Computed values

GGA-PBEsol gives BeMg3S4 (P-43m) a bulk modulus of 66 GPa.

PET-MAD-S 1.6 (machine-learned potential) gives La6Al3Zn2Cd (Cmmm) a bulk modulus of 46 GPa.

DFT-LDA predicts that Ta$_{2}$WSnTe$_{8}$ (#156) has a density of states within about 0.4 eV of the Fermi level of 0.573 states/eV per atom.

GGA-PBEsol predicts that CaO$_{2}$ (#205) has a lowest optical phonon at the zone centre (negative if imaginary) of 118.0 cm⁻¹.

WC predicts that ordered Nb$_{0.75}$Ta$_{0.25}$Mo (#123) has a density of states within about 0.2 eV of the Fermi level of 0.578 states/eV per atom.

MACE-MPA-0 (machine-learned potential) gives GdCuOSe (#129) (uniaxial [100] strain of +2.25%) (remark: without LO-TO splitting) a top optical phonon of 464 cm⁻¹.

GGA-PBEsol gives ordered AuIn$_{0.75}$Ga$_{0.25}$O$_{2}$ (#164) (remark: without LO-TO splitting) a top optical phonon of 658 cm⁻¹.

r2SCAN meta-GGA gives Ti$_{3}$C$_{2}$ (#12) a lattice constant a of 5.309 Å, a lattice constant b of 9.179 Å, a lattice constant c of 5.288 Å, a density of 4.592 g/cm³, a mean distance to the nearest neighbour of 2.096 Å and a β of the conventional cell of 109.8 °.

vdW-DF-C09 gives BaHfS$_{3}$ (#167) a calculated band gap of 1.01 eV.

HSE06 hybrid DFT predicts that MgLaAgSiGe (C2221) has a volume of 20.9 Å³ per atom.

GGA-PBEsol predicts that beta-Sn (#141) (biaxially strained by +0.8% in the (100) plane) has a volume of 27.0 Å³ per atom. As measured, unstrained Sn (I41/amd) has a volume of 27.05 Å³/atom (diffraction).

GGA-PBEsol gives epsilon-Au$_{3}$In (uniaxial [001] strain of -1%) (remark: doubtful) an energy relative to the unstrained cell of 0.518 meV/atom.

HSE06 hybrid DFT gives Al$_{2}$SiO$_{5}$ (#63) a calculated smallest direct gap of 7.664 eV. Measurements on Al2SiO5 (Pnma) find a band gap of 9.1 eV (single crystal, XPS valence edge plus core-level electron energy loss onset).

SCAN gives TaTi$_{2}$N$_{3}$ (#186) a calculated band gap of 0.00 eV.

HSE06 hybrid DFT predicts that Fe$_{2}$NiGa inverse Heusler alloy (remark: doubtful: the run may have ended in a false, metastable or unconverged electronic or spin state) has a lowest optical phonon at the zone centre (negative if imaginary) of -323.2 cm⁻¹.

r2SCAN meta-GGA gives BaEu5Ca2Mg4 (I4/mmm) a density of states within about 0.4 eV of the Fermi level of 2.077 states/eV per atom, a spin polarisation near the Fermi level of 58.94 %, a highest zone-centre vibration of the computed cell of 174.1 cm⁻¹ and a largest spin moment on one atom of 7.167 μB.